Formula  Symmetry  Method  Remark  Result  experimental value
ScTa2S6  C2/m  r2SCAN+rVV10  -  elastic constant (C11) 41.0 GPa; elastic constant (C12) 18.2 GPa; elastic constant (C13) 28.4 GPa; elastic constant (C22) 159 GPa; elastic constant (C23) 22.9 GPa; elastic constant (C33) 107 GPa  -
Ba2Mg5Ag4  Fmmm  r2SCAN  -  electrons per atom (filled shells, Ba 5p) 6.0; band centre from the Fermi level (filled shells, Ba 5p) -14.16 eV; electrons per atom (filled shells, Ag 4d) 9.9; band centre from the Fermi level (filled shells, Ag 4d) -5.15 eV  -
ZnSn2Bi  R3m  r2SCAN+rVV10  -  interband ε2 (3 eV) 12; interband ε2 (5 eV) 3.3  -
Tl3Sm3HfS8  R-3m  r2SCAN+rVV10  4f levels left out  energy above hull 31 meV/atom; density 6.03 g/cm³; formation energy with spin-orbit coupling -1.680 eV/atom  -
C14H14Br4O5  P-1  r2SCAN+rVV10  -  mean Bader basin volume (C) 9.1 Å³; mean Bader basin volume (H) 4.5 Å³; mean Bader basin volume (O) 16.3 Å³; mean Bader basin volume (Br) 35.3 Å³  -
Na5US5  C2/m  r2SCAN  -  sizes of spin moments (with spin-orbit coupling, U) 1.11 μB  -
Cs2Cu3AcF12  R-3m  r2SCAN  -  states at Fermi level with spin-orbit coupling 0.04 per eV per atom  -
Ni2Zn3Sn2  P6_3/mmc  r2SCAN  -  colour CIELAB (L*) 80; colour CIELAB (a*) -2; colour CIELAB (b*) 6; colour CIELAB (C*) 6  -
Ta6RhPt5  Immm  r2SCAN  -  reflectance (450 nm) 55 %; reflectance (550 nm) 60 %; reflectance (633 nm) 60 %; reflectance (650 nm) 60 %  -
Zr2Sn  P4/nmm  r2SCAN  -  states at the Fermi level 0.60 per eV per atom  -
NaCuCdF6  P-31c  r2SCAN  -  site moments (Cu) 1.22 μB; site moments (F) 0.13 μB  -
MgNi2TeO6  P2_1/c  r2SCAN+U  -  mean Bader basin volume (Mg) 4.9 Å³; mean Bader basin volume (Ni) 9.3 Å³; mean Bader basin volume (Te) 8.3 Å³; mean Bader basin volume (O) 12.1 Å³  -
WSb2O6  Aea2  r2SCAN  -  volume 14.2 Å³/atom  WSb2O6 (P-1): volume 14.04 Å³/atom (295 K, diffraction)
KTaP2O6(P2O7)  P2_12_12_1  r2SCAN  -  nearest neighbours (P–O) 1.46 Å; nearest neighbours (Ta–O) 1.92 Å; nearest neighbours (K–O) 2.62 Å  -
Ca2InS4  P-1  r2SCAN  -  electrons per atom (filled shells, In 5s) 0.9; band centre from the valence band top (filled shells, In 5s) -6.52 eV; electrons per atom (filled shells, In 5p) 1.5; electrons per atom (filled shells, S 3p) 5.0; band centre from the valence band top (filled shells, S 3p) -2.29 eV  -
La2Ti3O9  I23  r2SCAN  -  field gradient Vzz (La) 28.7 ×10²¹ V/m²; field gradient's asymmetry (La) 0.00; quadrupole coupling size (La) 143 MHz; highest NQR line (La) 30.7 MHz; field gradient Vzz (Ti) 2.45 ×10²¹ V/m²; field gradient's asymmetry (Ti) 0.86  -
CaIn6Te10  C2  r2SCAN+rVV10  -  volume 36.2 Å³/atom  -
Mg14NiBi  P-6m2  r2SCAN  -  interband ε2 (0.5 eV) 117; interband ε2 (0.75 eV) 89; interband ε2 (1 eV) 65; interband ε2 (1.25 eV) 52; interband ε2 (1.5 eV) 43; interband ε2 (2 eV) 23  -
PtO2(O2)  C2/m  r2SCAN+rVV10  -  bulk over shear modulus 1.68; longitudinal sound speed 3.55 km/s; transverse sound speed 2.04 km/s; mean sound speed 2.27 km/s; Debye temperature 287 K; minimum lattice thermal conductivity 0.76 W/(m K)  -
C18H18Br2N2O2  P-1  r2SCAN+rVV10  -  mean Bader basin volume (C) 9.3 Å³; mean Bader basin volume (H) 5.9 Å³; mean Bader basin volume (O) 18.1 Å³; mean Bader basin volume (N) 13.5 Å³; mean Bader basin volume (Br) 37.8 Å³  -
BaRh2GaSn  I4mm  r2SCAN  -  field gradient Vzz (Ba) -15.5 ×10²¹ V/m²; field gradient's asymmetry (Ba) 0.00; quadrupole coupling size (Ba) 88.3 MHz; highest NQR line (Ba) 44.1 MHz; field gradient Vzz (Rh) 1.25 ×10²¹ V/m²; field gradient's asymmetry (Rh) 0.22  -
fcc actinium  -  r2SCAN  -  electrons per atom (filled shells, Ac 6d) 2.3; band centre from the Fermi level (filled shells, Ac 6d) -0.99 eV; electrons per atom (filled shells, Ac 5f) 0.1; band centre from the Fermi level (filled shells, Ac 5f) -0.74 eV  -
Tl2TbDySe4  P2/m  HSE06  4f levels left out  calculated least direct gap 1.80 eV; calculated band gap with spin-orbit coupling 1.66 eV; calculated least direct gap with spin-orbit coupling 1.75 eV  -
NbPd12Zn3  P4/mmm  r2SCAN  -  states at the Fermi level per eV per atom of its element (Nb 4d) 0.96; states at the Fermi level per eV per atom of its element (Pd 4d) 0.84; states at the Fermi level per eV per atom of its element (Zn 3d) 0.019  -